- hexagonal NaSnN [P6_3mc, No. 186]: r²SCAN E_f -0.21 eV per atom
- orthorhombic AlB3N4 [Pmm2, No. 25], at 1 GPa: PBE+D3(BJ) V/N 10.0 Å3/atom
- orthorhombic Cs2Au2I3Cl3 [Fmm2, No. 42], -1.2% uniaxial strain along [001]: GGA-PBE V/N 39.7 Å3/atom
- Ag2CuAl [P3m1]: GGA-PBEsol V/N 15.0 Å3/atom
- trigonal Ir4CoAl3 [P3m1, No. 156]: GGA-PBE (remark: doubtful: it includes the strain energy of another functional's geometry) E_f -0.39 eV per atom
- PbSi2C2Sn [P3m1], +1.5% biaxial strain in the (0001) plane: rev-vdW-DF2 strain perpendicular to the (0001) plane -0.303 %
- CsCl-type RuAl, +2% biaxial strain in the (111) plane: CHGNet 0.3.0 (machine-learned potential) V/N 13.7 Å3/atom; vs lab value: unstrained RuAl (Pm-3m): volume 13.39 Å³/atom (diffraction)
- orthorhombic PbVH8 [Amm2, No. 38]: GGA-PBE (remark: not the ground state) density of electronic states g(E) within roughly 0.2 eV on either side of the Fermi level 0.330 states/eV per atom, spin polarization near EF 56.31 %, highest spin magnetic moment among all atomic sites 2.453 μ_B
- trigonal WNbS3Se [P3m1, No. 156]: optB88-vdW density of electronic states g(E) within roughly 0.2 eV on either side of the Fermi level 0.468 states/eV per atom
- MoS2, free-standing 2D crystal, -0.8% uniaxial strain in its plane, at right angles to a shortest lattice vector: HSE06@PBE E_vac − E_CBM 3.64 eV
- monoclinic NiPS3 [C2/m, No. 12]: PBE+D3(BJ) d_min(P–first shell) 2.038 Å, maximum distance from P to its first-shell neighbors 2.176 Å
- PbGeSiS6 [P2]: GGA-PBE E_f -0.12 eV per atom
- orthorhombic Ta2NbW3 [Cmmm, No. 65]: r²SCAN maximum distance from Ta to its first-shell neighbors 2.808 Å
- CuPt-ordered InGaAs2 [R3m, No. 160], -1% biaxial strain in the (0001) plane: MACE-MPA-0 (machine-learned potential) V/N 26.4 Å3/atom
- rhombohedral AlSc4N5 [R-3m, No. 166]: GGA-PBE (remark: doubtful: it includes the strain energy of another functional's geometry) E_f -1.75 eV per atom
- tetragonal CuInSe2 [P-4m2, No. 115], +3% uniaxial strain along [001], other dimensions held: optB88-vdW lowest zone-center optical phonon frequency (negative if imaginary) 51.44 cm^-1
- trigonal Ge2SbGaS5 [P3m1, No. 156]: rev-vdW-DF2 V/N 20.7 Å3/atom
- trigonal KAgBr2 [P-3m1, No. 164], +1.5% biaxial strain in the (0001) plane: PBE+D3(BJ) (remark: without LO-TO splitting) highest-frequency Γ mode without LO–TO splitting 151 cm^-1
- rhombohedral Ti3VWC5 [R3m, No. 160], +1.5% shear strain between [0001] and [1-100]: GGA-PBE nearest-neighbor distance averaged over all atoms 2.128 Å, d_min(C–first shell) 2.095 Å, maximum distance from C to its first-shell neighbors 2.183 Å
- Ge3HfSn2S9 [Cmmm]: GGA-PBEsol E_f -0.15 eV per atom
- PtTe2, free-standing 2D crystal, +1.5% uniaxial strain along a shortest lattice vector: PBE+SOC directional harmonic mean hole mass ⟨1/mh*⟩⁻¹ 0.382 m₀
- monoclinic WMo4As4P [Cm, No. 8]: LDA V/N 15.5 Å3/atom
- BiTeCl, free-standing 2D crystal, +0.8% uniaxial strain along a shortest lattice vector: GGA-PBE calculated band gap 1.83 eV
- trigonal MgCdHg8Se10 [P3m1, No. 156]: MACE-MPA-0 (machine-learned potential) bulk modulus K 40 GPa
- monoclinic Al2GeSiO7 [Cm, No. 8]: GGA-PBEsol (remark: without LO-TO splitting) highest-frequency Γ mode without LO–TO splitting 1096 cm^-1
- Sc2TaNbO8 [I-4]: MACE-MPA-0+D3(BJ) (machine-learned potential) E_f -3.27 eV per atom
- orthorhombic HfZrTi2O8 [Pmmm, No. 47], +2% biaxial strain in the (001) plane, other dimensions held: GGA-PBE calculated band gap 1.78 eV
- Zr2PbSiO8 [I-4m2], +2.4% uniaxial strain along [001]: GGA-PBEsol calculated direct band gap 2.067 eV
- cubic Au3La [Fm-3m, No. 225]: vdW-DF-cx average band velocity magnitude at EF 7.106 10⁵ m/s
- NbWGeSi3 [Amm2]: LDA density of electronic states g(E) within roughly 0.2 eV on either side of the Fermi level 0.267 states/eV per atom
- monoclinic MgPb4S3Se2 [Cm, No. 8]: GGA-PBE electron effective mass 0.23 m₀
- monoclinic GaAl3P4 [Cm, No. 8]: SCAN calculated band gap 1.92 eV